* Al2BeNi3, (010) thin film, approximately 12 Å thick, {110} in cubic notation, with silicon replacing the outermost aluminum: PBEsol density of states within about 0.2 eV of the Fermi level 0.480 states/eV per atom
* ordered Sc0.5Al0.25Ga0.25N [Cm, no. 8]: RPBE (remark: doubtful: it includes the strain energy of another functional's geometry) formation energy -1.03 eV per atom
* HfNW [P31m, no. 157], neutral Hf-on-W antisite defect, vs. pure elements, 27 atoms/cell: SevenNet-0 (machine-learned potential) formation energy -1.11 eV
* Sc4Ir7Si6 [Im-3m], Ge substituting for Si, 1 in 12: PBE substitution energy 0.52 eV
* GaP6Sb [R3m, no. 160], Zn incorporated on the Ga sublattice, +2% biaxial strain in the (0001) plane (indexed on the ordered cell), 1 in 4: PET-OMat-S (machine-learned potential) substitution energy 0.03 eV
* ZnWO4 [P2/c], (001) surface, 10.0 Å film: PBE mean distance to the nearest neighbour 1.841 Å, distance between the film's outermost nuclei 9.600 Å, shortest distance between two atoms 1.793 Å
* (001) B-tantalum pentoxide surface, 8.1 Å thick layer: r2SCAN electron affinity 5.25 eV [experiment: Ta2O5 (phase not stated): electron affinity 3.3 eV]
* C3Pb3Si2, As incorporated on the Pb sublattice (next to 1 C) in a sheet, dopant: As, 16.7%: optB88-vdW density of states within about 0.4 eV of the Fermi level 0.192 states/eV per atom
* BiNa2SbSe4 [Imma, no. 74]: PBE mean electron effective mass 0.25 electron masses
* B20 GaPt: PBE (remark: doubtful: it includes the strain energy of another functional's geometry) formation energy -0.59 eV per atom [experiment: formation enthalpy -114.6 kJ/mol (298 K, direct synthesis calorimetry)]
* K2AgAs [Cmcm]: PBEsol lattice constant a 9.952 Å, lattice constant b 7.821 Å, lattice constant c 5.964 Å, density 3.734 g/cm³, mean distance to the nearest neighbour 2.954 Å, mean distance from Ag to its 2 nearest neighbours 2.520 Å
* α-cristobalite silica [P43212, no. 96]: PBEsol theoretical smallest direct gap 5.552 eV [experiment: SiO2 (P42/mnm): optical gap 8.75 eV (single crystal, 290 K, optical absorption threshold)]
* GeP (germanium phosphide) [C2/m, no. 12]: PBE+D3 mean electron effective mass 0.25 electron masses
* AsCuPY [P4/nmm, no. 129]: PBEsol lattice constant a 3.780 Å, lattice constant c 9.637 Å, density 6.231 g/cm³, mean distance to the nearest neighbour 2.580 Å, shortest distance between two atoms 2.397 Å
* (10-10) α-zirconium surface, 11.0 Å thick layer: MEAM (force field) surface energy 2.16 J/m² [experiment: Zr (α (hcp), P63/mmc): mean surface energy 1.9 J/m²]
* Cd2Zn2Te3Se [R3m]: PBEsol formation energy -0.42 eV per atom
* NbMoTe4 [P-6m2], neutral H interstitial, 24-atom cell, from the pure elements: rev-vdW-DF2 formation energy -0.89 eV
* (001) rock salt yttrium nitride surface [Fm-3m, no. 225], 22.1 Å thick layer: PW91 electron affinity 3.06 eV
* Ni3N [P6322], (11-20) surface, 6.9 Å film: PBEsol (remark: doubtful) density of states within about 0.2 eV of the Fermi level 0.826 states/eV per atom
* SnSiC2 [P3m1], P substituting for Si (site 1 of 3), 1 in 9: PBE (remark: doubtful: the moment doesn't fit the electron count, so bands are partly filled on this k-mesh) theoretical widest gap near the Fermi level 0.551 eV, theoretical gap between filled and empty levels 0.000 eV
* (001) orthorhombic iridium monosilicide surface, 9.4 Å thick layer: PBEsol density of states within about 0.2 eV of the Fermi level 0.492 states/eV per atom
* TiCoSi [Pnma], (100) surface, 6.1 Å film: PET-OMat-S (machine-learned potential) surface energy 2.50 J/m²
* ordered Mg0.5Zn0.5Se [P3m1, no. 156], with -0.8% equibiaxial strain applied parallel to (0001): GLLB-SC theoretical widest gap near the Fermi level 2.991 eV, theoretical gap between filled and empty levels 2.991 eV
* GeSiW [Amm2, no. 38]: vdW-DF-cx density of states within about 0.4 eV of the Fermi level 0.199 states/eV per atom
* CHfNZr [P21/m, no. 11]: PBEsol formation energy -1.52 eV per atom
* (100) t-hafnium oxide surface, 7.2 Å thick layer: HSE06@PBE electron affinity 1.60 eV [experiment: HfO2 (phase not stated): electron affinity 2.5 eV]
* Al3N2As [Imm2], neutral As-on-Al antisite (4-fold site), 30-atom cell, from the pure elements: PBE+D3 (remark: doubtful: it includes the strain energy of another functional's geometry) formation energy 2.41 eV
* B20 ruthenium monosilicide, neutral vacant Ru site, 32-atom cell, Si-rich growth conditions: PET-OMat-S (machine-learned potential) formation energy 0.20 eV
* (110) FeNiS4 surface [P2/m, no. 10], 5.4 Å thick layer: LDA (remark: doubtful) theoretical band gap 0.00 eV
* K2Hg2BiSb [P-6m2], Ag substituting for Hg (next to 3 Sb), 1 in 8: PBE (remark: doubtful) theoretical gap between filled and empty levels 0.000 eV
* ordered In0.4Ga0.6P0.4As0.6 [Cm, no. 8], neutral As-on-Ga antisite defect (next to 2 As and 2 P), vs. pure elements, 30 atoms/cell: PBE+D3 (remark: doubtful: it includes the strain energy of another functional's geometry) formation energy 1.95 eV
* Ti (titanium), (10-10) thin film, approximately 13 Å thick, with Nb on the outermost Ti sites: r2SCAN density of states within about 0.2 eV of the Fermi level 1.281 states/eV per atom